At the HSE06 level, Au2KP (I-42d) (remark: doubtful) shows a calculated band gap of 1.47 eV. At the HSE06 level, ordered Co3Al2.5Ga1.5 (Pm) (Pm ordered phase, 50% dissimilar pairs) shows a calculated band gap of 0.00 eV. At the SOGGA level, CoMnV6 (Amm2) shows a calculated band gap of 0.00 eV. At the HSE06 level, alpha-germanium(II) selenide (Pnma) (-1.5% uniaxial strain parallel to [010]) shows a calculated band gap of 1.30 eV. Experimentally, unstrained GeSe (Pnma) has a band gap of 1.2 eV (optical). At the HISS level, Cu3Ag5 (P2/m) ((001) in-plane biaxial strain of +1.6%) shows a calculated band gap of 0.00 eV. According to GW (G0W0 from r2SCAN), orthorhombic lead(II) zirconate ((001) in-plane biaxial strain of +1%) has a calculated band gap of 3.73 eV. At the HSE06 level, InZnCe (P6_3/mmc) ((11-20) in-plane biaxial strain of +2.25%) shows a calculated band gap of 0.00 eV. According to vdW-DF-cx, C4H10 (P21/c) (at 2 GPa) has a calculated band gap of 7.48 eV. According to DSH+SOC, Zn2CaCs2S4 (C2/m) has a calculated band gap of 4.50 eV. At the PBEsol level, SnGe4Te5 (Cm) (+2% uniaxial strain along [100], other dimensions held) shows a calculated band gap of 0.36 eV. According to HSE06, Pu2SOBr2 (P-4m2) (remark: doubtful) has a calculated band gap of 2.20 eV. According to PBEsol, AlNb2C MAX phase (+1.2% uniaxial strain parallel to [11-20]) has a calculated band gap of 0.00 eV. Experimentally, unstrained AlNb2C (P63/mmc) has a band gap of 0 eV (a metal, no gap). According to HSE06, Ni4AuRuSi6 (Pmm2) has a calculated band gap of 0.00 eV. According to mTASK, CdSnS (P3m1) has a calculated band gap of 0.00 eV. At the HSE12 level, CdZnMg4O6 (C2) (-1% uniaxial strain parallel to [010]) shows a calculated band gap of 4.15 eV. According to WC, ZrAgSn (P-62m) (on the lattice of ZrAgAl) has a calculated band gap of 0.00 eV. According to SCAN, InRuTaSc (P4mm) (at the lattice parameters of ScZrRuIn) has a calculated band gap of 0.00 eV. At the GW (G0W0 from r2SCAN) level, Sn3Br2I4 (P-3m1) (at 6 GPa) shows a calculated band gap of 1.92 eV. According to LC-ωPBE, Be2MgS3 (Cc) has a calculated band gap of 8.92 eV. According to PBEsol+SOC, MnCaAs (P4/nmm) (external pressure of 4.5 GPa) has a calculated band gap of 0.00 eV. At the evGW@r2SCAN level, K2CsCl3 (P-3m1) shows a calculated band gap of 8.97 eV. At the rev-vdW-DF2 level, Al2InLuO6 (P4/mmm) shows a calculated band gap of 0.00 eV. At the r2SCAN+D3(BJ) level, carbon dioxide (R-3c) shows a calculated band gap of 7.34 eV. At the PBEsol level, Y2TaN3O (Immm) (at 15 GPa) shows a calculated band gap of 0.00 eV. At the PBEsol level, K2CuAuCl6 (I4/mmm) (+1% biaxial strain in the (001) plane) (remark: doubtful: the gap is so narrow that the bands may be crossed or inverted) shows a calculated band gap of 0.10 eV. At the HSE06 level, Cd2Mg2S3Te (R3m) shows a calculated band gap of 1.40 eV. At the r²SCAN level, zinc-blende beryllium monosulfide (F-43m) ((001) in-plane biaxial strain of -1%) shows a calculated band gap of 3.50 eV. Experimentally, unstrained BeS (F-43m) has a band gap of 5.5 eV. According to HSE12s, InMoHf2 (P4/mmm) has a calculated band gap of 0.00 eV. According to r²SCAN, M-type lutetium orthotantalate (C2/c) ((001) plane strained biaxially by +1%, remaining dimensions unchanged) has a calculated band gap of 4.58 eV. At the r²SCAN level, Mo2Y5S12 (C2/m) shows a calculated band gap of 0.00 eV. According to DSH, SnMg2SiN4 (I-4) ((001) in-plane biaxial strain of -4.5%) has a calculated band gap of 4.22 eV. According to HSE06, Sn3In3Au4Sb2 (R3m) ((0001) in-plane biaxial strain of +0.5%) has a calculated band gap of 0.00 eV.